DFT results

compound	space group	theory	mean atomic volume [Å^3/atom]	measured
scacchite (MnCl2)	R-3m	vdW-DF3-opt2	22.1	-
D022 Al3V	I4/mmm	LAK	14.6	-
layered CoLiO2	R-3m	revPBE+D3	7.9	volume = 8.04 Å³/atom (298 K, diffraction)
alpha-BeH2	Ibam	r2SCANh	7.8	volume = 8.09 Å³/atom (diffraction)
chalcopyrite AlAgTe2	-	DFT (LDA)	29.0	volume = 29.31 Å³/atom (diffraction)
AlB2-type VB2	P6/mmm	vdW-DF3-opt2	7.8	volume = 7.82 Å³/atom (diffraction)
MgZn2-type Al2Hf	-	SCAN	16.9	-
rutile SnO2	-	rev-vdW-DF2	12.4	volume = 11.91 Å³/atom (diffraction)
NaScSe2O6	Pnma	DFT-PBE	15.1	volume = 14.24 Å³/atom (298 K, diffraction)
platinum arsenide PtAs2	Pa-3	rVV10	19.3	volume = 17.70 Å³/atom (diffraction)
B2 LuIr	Pm-3m	hybrid DFT (HSE06)	18.8	volume = 18.46 Å³/atom (diffraction)
tongbaite (Cr3C2)	-	r2SCAN+D4	8.8	volume = 8.98 Å³/atom (diffraction)
epsilon-TeI4	-	SCAN	44.3	-
sodium cobalt oxide Na7Co2O6	C2/c	rVV10	14.3	volume = 14.47 Å³/atom (diffraction)
rock-salt MgS	-	optB88-vdW	17.8	volume = 17.61 Å³/atom (diffraction)
B2 CoHf	-	hybrid DFT (HSE06)	16.5	volume = 15.84 Å³/atom (diffraction)
strontium oxide SrO2	I4/mmm	DFT (LDA)	13.0	volume = 13.76 Å³/atom (diffraction)
barium manganese arsenide BaMn2As2	I4/mmm	r2SCANh	23.9	-
monoclinic YK3F6	-	revPBE	20.8	-
cesium manganese bromide CsMnBr3	P63/mmc	LAK	33.4	volume = 32.76 Å³/atom (diffraction)
monoclinic CrSrO4	-	revPBE	15.7	volume = 14.26 Å³/atom (diffraction)
Gd-Pt compound GdPt	Pnma	PET-OMat (a learned potential that was trained on PBE), at its own relaxed structure and not DFT's	23.1	volume = 22.25 Å³/atom (diffraction)
BaKB5O9	P21/c	AM05	12.7	volume = 12.29 Å³/atom (296 K, diffraction)
B2 ZnTm	-	PBE+D3	20.9	volume = 21.70 Å³/atom (diffraction)